{"formula": "Li2Mg", "sg": "#227", "case": "(001)-plane biaxial strain: -1%", "xc": "r2SCAN", "lowest optical phonon frequency at Γ (imaginary shown as negative) [cm⁻¹]": 62.80}
{"formula": "Zn2AsBr", "sg": "#160", "xc": "PET-OMat-S (machine-learned potential)", "remark": "doubtful: it relaxed to a cell whose proportions differ from the given one's by over 8%", "lowest optical phonon frequency at Γ (imaginary shown as negative) [cm⁻¹]": 45.42}
{"formula": "β-Si3N4", "sg": "P63/m", "case": "+2.4% biaxial strain in the (0001) plane, other dimensions held", "xc": "PBEsol", "lowest optical phonon frequency at Γ (imaginary shown as negative) [cm⁻¹]": 186.4, "average ε_∞": 4.398, "measured": "unstrained Si3N4 (P63/m): electronic permittivity 4"}
{"formula": "InGaAl2N4", "sg": "I-4", "case": "+2.4% uniaxial strain along [100], other dimensions held", "xc": "r²SCAN+D3(BJ)-ATM", "lowest optical phonon frequency at Γ (imaginary shown as negative) [cm⁻¹]": 182.2, "average ε_∞": 5.254, "long-wavelength index of refraction (isotropic average)": 2.292}
{"formula": "RhCuAl2", "sg": "P4/mmm", "case": "-2% biaxial strain in the (001) plane", "xc": "PET-OMAD-S (machine-learned potential)", "lowest optical phonon frequency at Γ (imaginary shown as negative) [cm⁻¹]": 133.1}
{"formula": "w-BN", "sg": "P63mc", "xc": "LDA", "lowest optical phonon frequency at Γ (imaginary shown as negative) [cm⁻¹]": 474.8}
{"formula": "MgCd2STe2", "sg": "Imm2", "xc": "LDA", "lowest optical phonon frequency at Γ (imaginary shown as negative) [cm⁻¹]": 17.12}
{"formula": "ZnAgIn2", "sg": "#225", "xc": "PBE", "lowest optical phonon frequency at Γ (imaginary shown as negative) [cm⁻¹]": 63.19}
{"formula": "ScLiS2", "sg": "#166", "case": "(0001)-plane biaxial strain: -2%", "xc": "PBE", "lowest optical phonon frequency at Γ (imaginary shown as negative) [cm⁻¹]": 190.8}
{"formula": "cuprous oxide", "sg": "#224", "xc": "rigid-ion Morse (force field)", "lowest optical phonon frequency at Γ (imaginary shown as negative) [cm⁻¹]": -32.30}
{"formula": "NiCo2Ir", "sg": "#123", "case": "pressurized to 8 GPa", "xc": "PBE", "lowest optical phonon frequency at Γ (imaginary shown as negative) [cm⁻¹]": 126.6}
{"formula": "GeSi3O8", "sg": "Cmmm", "case": "-3% biaxial strain in the (010) plane", "xc": "rigid-ion Morse (force field)", "lowest optical phonon frequency at Γ (imaginary shown as negative) [cm⁻¹]": 53.30}
{"formula": "TiSiC2", "sg": "#160", "case": "under uniaxial strain of -0.8% in the [0001] direction", "xc": "PET-OMAD-S (machine-learned potential)", "lowest optical phonon frequency at Γ (imaginary shown as negative) [cm⁻¹]": 157.0}
{"formula": "sodium oxide", "sg": "#224", "xc": "r2SCAN", "lowest optical phonon frequency at Γ (imaginary shown as negative) [cm⁻¹]": -43.42}
{"formula": "CrVCN", "sg": "P4/mmm", "xc": "MACE-MPA-0 (machine-learned potential)", "lowest optical phonon frequency at Γ (imaginary shown as negative) [cm⁻¹]": 89.81}
{"formula": "Ge3Sb4", "sg": "#227", "xc": "PBE", "lowest optical phonon frequency at Γ (imaginary shown as negative) [cm⁻¹]": -43.45}
{"formula": "Cu2InAlO4", "sg": "P-3m1", "case": "+3.6% uniaxial strain along [1-100]", "xc": "PBE", "lowest optical phonon frequency at Γ (imaginary shown as negative) [cm⁻¹]": 51.11}
{"formula": "TaSiC2", "sg": "#160", "xc": "LDA", "lowest optical phonon frequency at Γ (imaginary shown as negative) [cm⁻¹]": 140.3}
{"formula": "FeV3", "sg": "#225", "case": "lattice fixed to that of V3Mo", "xc": "PBEsol", "lowest optical phonon frequency at Γ (imaginary shown as negative) [cm⁻¹]": 209.0}
{"formula": "In3Ga2P5", "sg": "#44", "xc": "MACE-MPA-0 (machine-learned potential)", "lowest optical phonon frequency at Γ (imaginary shown as negative) [cm⁻¹]": 61.94}
{"formula": "Tl2TeCl6", "sg": "#225", "case": "under uniaxial strain of -1% in the [001] direction", "xc": "PET-MAD-S 1.6 (machine-learned potential)", "lowest optical phonon frequency at Γ (imaginary shown as negative) [cm⁻¹]": -43.25}
{"formula": "rock-salt LiCl", "sg": "Fm-3m", "case": "-1% uniaxial strain along [111]", "xc": "PET-MAD-S 1.6 (machine-learned potential)", "lowest optical phonon frequency at Γ (imaginary shown as negative) [cm⁻¹]": 192.9}
{"formula": "1T-hafnium diselenide", "sg": "#164", "case": "under uniaxial strain of +1.6% in the [11-20] direction", "xc": "PET-MAD-S 1.6+D3(BJ) (machine-learned potential)", "lowest optical phonon frequency at Γ (imaginary shown as negative) [cm⁻¹]": 110.1}
{"formula": "titanium dioxide", "sg": "#154", "case": "(0001)-plane biaxial strain: +0.8%", "xc": "PBEsol", "lowest optical phonon frequency at Γ (imaginary shown as negative) [cm⁻¹]": 26.94}
{"formula": "AlInN2", "sg": "#156", "case": "under uniaxial strain of -1% in the [0001] direction", "xc": "PBEsol", "lowest optical phonon frequency at Γ (imaginary shown as negative) [cm⁻¹]": 143.5}
{"formula": "GaIn2W2C", "sg": "#38", "xc": "MACE-MPA-0 (machine-learned potential)", "lowest optical phonon frequency at Γ (imaginary shown as negative) [cm⁻¹]": 14.44}
{"formula": "cubic potassium antimonide", "case": "pressurized to 1 GPa", "xc": "PET-OMAD-S (machine-learned potential)", "lowest optical phonon frequency at Γ (imaginary shown as negative) [cm⁻¹]": 70.49}
{"formula": "Sb2Se2Te", "case": "2D slab", "xc": "LDA", "lowest optical phonon frequency at Γ (imaginary shown as negative) [cm⁻¹]": 51.04}
{"formula": "TaScBa2O6", "sg": "#123", "xc": "PBEsol", "lowest optical phonon frequency at Γ (imaginary shown as negative) [cm⁻¹]": -48.75}
{"formula": "yttrium tantalate", "sg": "#109", "xc": "SevenNet-0 (machine-learned potential)", "lowest optical phonon frequency at Γ (imaginary shown as negative) [cm⁻¹]": 68.31}
{"formula": "P", "case": "sheet", "xc": "PET-OMat-S (machine-learned potential)", "lowest optical phonon frequency at Γ (imaginary shown as negative) [cm⁻¹]": 127.8}
{"formula": "FeScBi2O6", "sg": "#146", "xc": "PBEsol", "lowest optical phonon frequency at Γ (imaginary shown as negative) [cm⁻¹]": 85.97}